{"formula": "trigonal Zn6SeTe5", "sg": "P3m1, No. 156", "case": "+2% uniaxial strain along [1-100]", "xc": "Stillinger-Weber (force field)", "volume [Å^3/atom]": 27.6}
{"formula": "tetragonal Ga4PN2Sb", "sg": "I-42m, No. 121", "xc": "PET-OMAD-S (machine-learned potential)", "volume [Å^3/atom]": 16.9}
{"formula": "anti-NiAs-type niobium(III) nitride", "xc": "LDA", "volume [Å^3/atom]": 10.3, "expt.": "volume = 10.55 Å³/atom (diffraction)"}
{"formula": "orthorhombic TaW2MoS8", "sg": "Pmm2, No. 25", "case": "-3% uniaxial strain along [100]", "xc": "GFN1-xTB (tight binding)", "volume [Å^3/atom]": 16.6}
{"formula": "rhombohedral Cd (elemental cadmium)", "sg": "R-3m, No. 166", "xc": "optB88-vdW", "volume [Å^3/atom]": 22.3, "expt.": "Cd (P63/mmc): volume = 21.59 Å³/atom (diffraction)"}
{"formula": "orthorhombic InAuO", "sg": "Cmme, No. 67", "xc": "PBE", "volume [Å^3/atom]": 21.6}
{"formula": "trigonal Bi4P2Te5Se", "sg": "P3m1, No. 156", "xc": "MACE-MPA-0 (machine-learned potential)", "volume [Å^3/atom]": 32.3}
{"formula": "antifluorite dipotassium telluride", "xc": "r²SCAN", "volume [Å^3/atom]": 45.7, "expt.": "volume = 45.15 Å³/atom (diffraction)"}
{"formula": "monoclinic ordered Zr0.5Ti0.5Cl4", "sg": "P2, No. 3", "case": "+1.5% biaxial strain in the (001) plane", "xc": "r2SCAN+D3(BJ)", "volume [Å^3/atom]": 26.5}
{"formula": "tetragonal ZrGeO4 (zirconium orthogermanate)", "sg": "P4/nbm, No. 125", "xc": "PBEsol", "volume [Å^3/atom]": 10.3, "expt.": "ZrGeO4 (I41/a): volume = 10.41 Å³/atom (diffraction)"}
{"formula": "Mo", "sg": "Im-3m", "xc": "SevenNet-l3i5 (machine-learned potential)", "volume [Å^3/atom]": 15.9, "expt.": "volume = 15.59 Å³/atom (diffraction)"}
{"formula": "Al2AsSb", "sg": "R3m", "case": "+1% biaxial strain in the (11-20) plane", "xc": "LDA", "volume [Å^3/atom]": 25.9}
{"formula": "orthorhombic Ga3NPAs", "sg": "Imm2, No. 44", "xc": "PBEsol+D3(BJ)", "volume [Å^3/atom]": 17.5}
{"formula": "tetragonal MnFePt6", "sg": "P4/mmm, No. 123", "case": "+2% biaxial strain in the (001) plane", "xc": "PET-OMat-S (machine-learned potential)", "volume [Å^3/atom]": 15.2}
{"formula": "orthorhombic NaAgH2S2", "sg": "Pccm, No. 49", "xc": "PET-OMat-S (machine-learned potential)", "volume [Å^3/atom]": 20.7}
{"formula": "orthorhombic Co3Al", "sg": "Immm, No. 71", "xc": "MACE-MPA-0 (machine-learned potential)", "volume [Å^3/atom]": 11.5}
{"formula": "Co4NiSi10", "sg": "Immm", "xc": "SevenNet-0 (machine-learned potential)", "volume [Å^3/atom]": 12.9}
{"formula": "hexagonal Y2InGaO6", "sg": "P-6m2, No. 187", "xc": "PET-OMat-S+D3(BJ) (machine-learned potential)", "volume [Å^3/atom]": 13.4}
{"formula": "monoclinic Ag2CO3 (disilver carbonate)", "sg": "C2/m, No. 12", "xc": "PET-MAD-S 1.6+D3(BJ) (machine-learned potential)", "remark": "doubtful: it relaxed to a cell whose proportions differ from the given one's by over 8%", "volume [Å^3/atom]": 12.4, "expt.": "Ag2CO3 (P21/m): volume = 12.57 Å³/atom (diffraction)"}
{"formula": "trigonal InNiPdSn", "sg": "P3m1, No. 156", "xc": "PBE", "volume [Å^3/atom]": 20.8}
{"formula": "monoclinic NbPbSi2Ge4", "sg": "Pm, No. 6", "xc": "PBE", "volume [Å^3/atom]": 22.3}
{"formula": "cubic BaCaTi2O6", "sg": "Fm-3m, No. 225", "case": "+1.5% biaxial strain in the (111) plane", "xc": "SevenNet-0 (machine-learned potential)", "volume [Å^3/atom]": 12.7}
{"formula": "CsCl-type ruthenium monoaluminide", "case": "-0.75% biaxial strain in the (111) plane", "xc": "PBEsol", "volume [Å^3/atom]": 13.0, "expt.": "unstrained RuAl (Pm-3m): volume = 13.39 Å³/atom (diffraction)"}
{"formula": "hexagonal gallium mononitride", "case": "-1% biaxial strain in the (0001) plane", "xc": "Stillinger-Weber (force field)", "volume [Å^3/atom]": 11.3, "expt.": "unstrained GaN (P63mc): volume = 11.52 Å³/atom (diffraction)"}
{"formula": "tetragonal Sn2Al5", "sg": "I4/mmm, No. 139", "xc": "PBE", "volume [Å^3/atom]": 20.4}
{"formula": "β-Zr", "sg": "Im-3m", "case": "at 0.5 GPa", "xc": "PET-OMat-S (machine-learned potential)", "volume [Å^3/atom]": 22.6, "expt.": "Zr (Im-3m) at ambient pressure: volume = 23.72 Å³/atom (diffraction)"}
{"formula": "trigonal MoReS2Se2", "sg": "P3m1, No. 156", "xc": "PBE+D3(BJ)", "volume [Å^3/atom]": 18.2}
{"formula": "hexagonal W2MoReS8", "sg": "P-6m2, No. 187", "xc": "r2SCAN+D3(BJ)", "volume [Å^3/atom]": 17.9}
{"formula": "trigonal W2MoCrN4", "sg": "P-3m1, No. 164", "case": "-1% uniaxial strain along [0001]", "xc": "r²SCAN", "remark": "doubtful", "volume [Å^3/atom]": 9.6}
{"formula": "orthorhombic Cu3Co", "sg": "Imm2, No. 44", "xc": "MACE-MPA-0 (machine-learned potential)", "volume [Å^3/atom]": 11.7}
{"formula": "GaAlN2", "sg": "P3m1", "xc": "PBE", "volume [Å^3/atom]": 11.2}
{"formula": "monoclinic CoAu2AgSn4", "sg": "P2/m, No. 10", "xc": "SevenNet-l3i5 (machine-learned potential)", "volume [Å^3/atom]": 22.1}